At the r²SCAN+U+rVV10 level, the tetragonal MgO6Sr2Te(112) surface shows an IP of 6.22 eV. According to r2SCAN, the monoclinic O32RuY15(20-1) surface (Cm) (remark: may be polar) has a surface formation energy of 1.18 J/m². At the r²SCAN, from the Fermi surface level, orthorhombic Y-Cu compound YCu2 (Imma) shows an average Drude plasma frequency of 4.26 eV. According to r2SCAN, the orthorhombic FLa4N3(010) surface (Cmmm) (remark: on the LaN side of (010), next to La and N) has a H2 dissociated-state energy with the fragments next to each other (r2SCAN meta-GGA) of -0.75 eV. According to r2SCAN, the (104) surface of Sc4Ni3Ru (P4/mmm) (remark: on (104), S next to Ru and Sc, H to Ni and Sc) has a H2S dissociated-state energy with the fragments next to each other (r2SCAN meta-GGA) of -3.09 eV. According to r2SCAN, trigonal manganese rhodium telluride Mn2RhTe6 (P-31m) has a mass density of 6.77 g cm⁻³, a decomposition energy (negative if stable) of 27 meV atom⁻¹, a cohesive energy per atom of 3.24 eV atom⁻¹ and a total density of states (TDOS) at E_F of 0.27 per eV per atom. At the PBEsol level, tetragonal zirconium niobium nitride ZrNbN (P4/nmm) shows a magnetization M of 0.00 Bohr magnetons per atom. At the HSE06 level, monoclinic strontium aluminum tantalum oxide SrAlTaO5 (C2/c) shows a computed min. direct gap of 5.63 eV and a bandgap calculated with spin–orbit coupling (SOC) of 5.47 eV. At the r2SCAN level, the triclinic Fe-Al compound Fe7Al12(10-1) surface (P-1) (slab: large) shows a r²SCAN ΔE_ads(O) of -1.598 eV. Experimentally, AgGa0.5In0.5Se2 (alloy, I-42d) has a band gap of 1.4 eV (optical transmission edge). At the HSE06 level, Ag2InGaSe4 (I-42m) shows a computed min. direct gap of 0.81 eV and a bandgap calculated with spin–orbit coupling (SOC) of 0.72 eV. At the r2SCAN level, AuTa3O8 (P21/c) shows an E_form of -2.60 eV atom⁻¹. At the r2SCAN level, hexagonal Dy-Pt-In compound DyPt4In4 (P63/mmc) (remark: 4f moments left out) shows a magnetization M of 0.00 Bohr magnetons per atom. According to r2SCAN, orthorhombic La-Cu compound La5Cu6 (Cmmm) has an elongation of the equilibrium crystal shape of 1.14, a flatness of the minimum-surface-energy crystal shape of 1.276, a relative area of the most exposed facet family in the Wulff construction of 39 %, a weighted surface energy γ̄ (Wulff shape) of 0.84 J/m², an energy of formation for a particle 5 nanometres in size of 0.011 eV atom⁻¹ and a particle sphericity from the Wulff construction of 0.91. At the the study of adsorption in HSE06 (starting from r²SCAN's structures) level, the beta-Al2O5Ti(110) surface (slab: large) shows a HSE06 adsorption energy of CO of -0.49 eV. At the the study of adsorption in HSE06 (starting from r²SCAN's structures) level, the cubic zirconium nickel nitride Zr4Ni2N(111) surface (Fd-3m) (remark: on one of two sides that nearly tie) shows a hybrid-DFT (HSE06) adsorption energy for *H of -0.947 eV. At the r²SCAN0 level, Ba7HoAl16O32 (P1) (remark: 4f levels left out) shows a computed band gap of 2.00 eV. At the HSE06 level, monoclinic cesium lutetium copper telluride CsLu3Cu2Te6 (C2/m) shows a computed min. direct gap of 1.37 eV and a bandgap calculated with spin–orbit coupling (SOC) of 0.85 eV. According to r²SCANh, tetragonal Cu16N32P15Ta (I-4) has a mean atomic volume of 9.7 Å^3/atom. At the HSE06 level, monoclinic CdCu3Ni4O48V16 (C2) (remark: the magnetic order is undecided) shows a site magnetic moment (max.) of 1.72 μB, a magnetization of 0.13 T and an energy of the lowest non-ferromagnetic order relative to the ferromagnetic state of 0.0 meV per magnetic atom. According to r2SCAN, the (001) surface of Ca2V2O7 (P-1) (remark: about 0.3 eV more on a face of like energy) has a semilocal EA of 3.80 eV and a semilocal ionisation potential IP = E_vac − E_V of 7.13 eV. At the r2SCAN level, Zr2NiAl3 (R-3m) (remark: 59% if the elements aren't told apart) shows a relative area of the most exposed facet family in the Wulff construction of 31 %. According to r2SCAN, stannite BeCu2S4Sn has an E_form of -0.62 eV atom⁻¹. According to PBEsol, tetragonal strontium vanadium oxide Sr2V5O9 (P4/mmm) has a magnetization M of 0.00 Bohr magnetons per atom. According to r²SCAN+rVV10, a neutral Ga vacancy in tetragonal Ga2SeSi (I-42d) (Ga-rich) has an E_form of 2.27 eV. According to r2SCAN, Sc as a dilute alloying solute in β-SiZr (Cmcm) has a dissolution energy of scandium of -1.74 eV, a scandium solution energy E_sol at saturation of -0.01 eV and a volume change per Sc solute atom of 0.3 Å^3. At the r2SCAN level, the rhombohedral Ta-W compound TaW4(01-15) surface (R-3m) shows a work function Φ of 4.79 eV. At the r2SCAN level, monoclinic lutetium tantalum rhenium oxide Lu12Ta3ReO28 (C2) shows a bulk modulus of 162 GPa. At the r2SCAN level, monoclinic barium manganese oxide BaMn2O4 (P21/m) shows a magnetization M of 0.00 Bohr magnetons per atom. At the r²SCANh level, cubic magnesium mercury ruthenium sulfide Mg3Hg12RuS16 (I-43m) shows an E_form of -0.46 eV atom⁻¹. At the r²SCAN+rVV10 level, the (111) surface of A15 Nb3Sn (Pm-3n) shows a surface formation energy of 2.35 J/m². At the r²SCAN+rVV10 level, tetragonal In2NaPSe2 (I-4m2) shows a mean atomic volume of 28.5 Å^3/atom. According to r²SCAN+rVV10, TaGa (P4/mmm) has a mean atomic volume of 16.1 Å^3/atom.